Simulation summary

La₂InN (lanthanum indium nitride) (P6₃/mmc) by HSE06 => calculated band-gap energy 0.0 eV
InGaAsP (P4̄m2) by HISS => calculated band-gap energy 1.7 eV
Hg₄Be₃Se₂Te₅ (R3m) by r²SCAN => calculated band-gap energy 0.0 eV
V2O3 (Immm) by HSE06 => calculated band-gap energy 0.0 eV [lab value: V2O3 (C2/c): band gap 0.6 eV (at an unstated temperature)]
LuAuTe₂ (lutetium gold telluride) (R3̄m) by r2SCAN0 => calculated band-gap energy 2.5 eV
NaRuO₃ (sodium ruthenium oxide) (R3̄c) by HSE06 (remark: doubtful) => calculated band-gap energy 1.5 eV
Ca₃SeC₃ (P6̄m2), under uniaxial strain of -1.5% in the [0001] direction by SG4 => calculated band-gap energy 1.1 eV
MoB₂ (molybdenum boride) (I4₁/amd), in the TaB₂ lattice by LAK => calculated band-gap energy 0.0 eV [lab value: unstrained MoB2 (phase not stated): band gap 0 eV (a metal, no gap)]
MnGa (P213), at 5 GPa by PBEsol+DMFT => calculated band-gap energy 0.0 eV
Sc3In2N5 (C2/m) by evGW0@r2SCAN => calculated band-gap energy 2.6 eV
In2PSb (Pmn21) by HSE06 => calculated band-gap energy 0.2 eV
Hf₂WTiSi₄ (hafnium tungsten titanium silicide) (Pmm2), in the Nb₂WTiSi₄ lattice by HSE12 => calculated band-gap energy 0.0 eV
Pb₂SSe₂Te (P3m1) by r²SCAN => calculated band-gap energy 0.0 eV
GeN₂ (Pa3̄), in the SiN₂ lattice by HSE12s => calculated band-gap energy 5.9 eV
YInSe3 (P21/m) by DD-RSH-CAM => calculated band-gap energy 2.7 eV
Zr₃Pb intermetallic (P6₃/mmc), in the Zr₃Ga lattice by HSE06 => calculated band-gap energy 0.0 eV [lab value: unstrained Zr3Pb (A15, Pm-3n): band gap 0 eV (a metal, no gap)]
CsRbLi₂Te₂ (cesium rubidium lithium telluride) (P4mm) by AM05 => calculated band-gap energy 2.3 eV
Heusler Co2FeIn (Fm-3m) by HSE06 => calculated band-gap energy 0.0 eV
HfZr₂SiO₈ (I4̄2m), P = 10 GPa by HSE06 => calculated band-gap energy 5.9 eV
Sn₂CN₄ (Aea2), +2.4% axial strain along [001] at fixed cross-section by HSE06 => calculated band-gap energy 2.8 eV
Ba2Zn2SiAl (P-6m2) by r2SCAN+SOC => calculated band-gap energy 0.0 eV
delafossite CuAlO₂ (R3̄m), ε_biax = -2% in the (112̄0) plane by HSE06 => calculated band-gap energy 3.7 eV
Al2PAs (P-4m2), at 4 GPa by HSE12s => calculated band-gap energy 1.8 eV
wurtzite GaN, under uniaxial strain of +1.2% in the [11̄00] direction by PBEsol+D3 => calculated band-gap energy 1.9 eV [lab value: unstrained GaN (wurtzite, P63mc): band gap 3.4 eV (optical)]
LiZrRuP (F-43m) by HSE06 => calculated band-gap energy 1.8 eV
Hf₂PSe₂ (R3̄m) by r2SCAN+D3(BJ)-ATM => calculated band-gap energy 0.0 eV
Pd2PtCu (P4/mmm) by HSE06 => calculated band-gap energy 0.0 eV
Sr₂Au₂GeSi (P4mm) by HISS => calculated band-gap energy 0.0 eV
Cd₄Zn₂Se₅Te (P3m1), P = 0.5 GPa by evGW0@r2SCAN => calculated band-gap energy 1.0 eV
Ca₄N₂ClI (R3̄m), ε_biax = -1.2% in the (112̄0) plane by HSE06 => calculated band-gap energy 3.3 eV
HgPb₃STe₃ (R3m) by HSE06 => calculated band-gap energy 1.1 eV
Sr₃PbTe₄ (strontium lead telluride) (P4/mmm) by HSE06 => calculated band-gap energy 1.8 eV